First-principles data

rutile MgF2 (P42/mnm) (+0.8% uniaxial strain along [110]) was studied in DFT-PBE (remark: without LO-TO splitting), where its ω_max(Γ) equals 489 cm^-1. As measured, unstrained MgF2 (P42/mnm) has a highest zone-centre phonon of 515 cm⁻¹ (polarized Raman scattering at room temperature).